- spinel CdY2S4 [Fd-3m, #227], biaxial ε_∥ = +1%, (001) plane: DFT-PBEsol mean atomic volume 24.8 Å^3/atom
- LaScSb2O6 [R3m]: DFT (LDA) hole effective mass m_h* harmonically averaged over directions 2.334 m_0
- NbRhBa3O7 [I4mm, #107], biaxial ε_∥ = +2.4%, (100) plane: MACE-MPA-0 (machine-learned potential) mean atomic volume 16.1 Å^3/atom
- ordered SnS0.25Se1.25Te0.5 [P3m1, #156], biaxial ε_∥ = +1%, (0001) plane: PBE+D3(BJ) density of electronic states g(E) within roughly 0.4 eV on either side of the Fermi level 0.279 states/eV per atom, half-trace of the in-plane stress tensor (compression negative) 0.783 GPa
- ordered Sn0.875Si0.125 [P3m1, #156], biaxial ε_∥ = -0.75%, (0001) plane: DFT (r2SCAN) mean atomic volume 32.9 Å^3/atom
- SbSBr [Pnma, #62], biaxial ε_∥ = +2%, (010) plane: PET-OMAD-S+D3(BJ) (machine-learned potential) mean atomic volume 24.7 Å^3/atom [measured: unstrained SbSBr (Pnma): volume = 26.75 Å³/atom (diffraction)]
- CdCl2-type NiCl2 [R-3m]: vdW-DF-C09 net magnetic moment μ 0.67 μB per atom
- CdHgTe2 [P3m1], +1% uniaxial strain along [11-20], other dimensions held: DFT-PBE strain energy per atom 0.567 meV/atom, tension-positive uniaxial stress 0.492 GPa
- ordered InAs0.75Sb0.25 [Cm, #8]: RPBE+D3 (remark: doubtful: it includes the strain energy of another functional's geometry) ΔE_f -0.21 eV atom⁻¹
- Hf4ZrCN4 [R3m], +1.2% uniaxial strain along [1-100]: DFT-PBE lattice parameter a 3.263 Å, lattice parameter c 39.41 Å, D_calc 12.06 g/cc, average nearest-neighbor distance 2.267 Å, distance from zirconium to the closest atom in its first coordination shell 2.305 Å, longest center-to-vertex distance in the Zr coordination polyhedron 2.372 Å
- CaPbSn2O6 [P4mm]: DFT-PBEsol D_calc 7.134 g/cc, average nearest-neighbor distance 2.120 Å, lattice parameter a 4.047 Å, lattice parameter c 8.255 Å, average Sn-site bond length (5 nearest neighbors) 2.032 Å
- SrBi2TiO6 [R32]: DFT (LDA) m_e* 0.84 m_0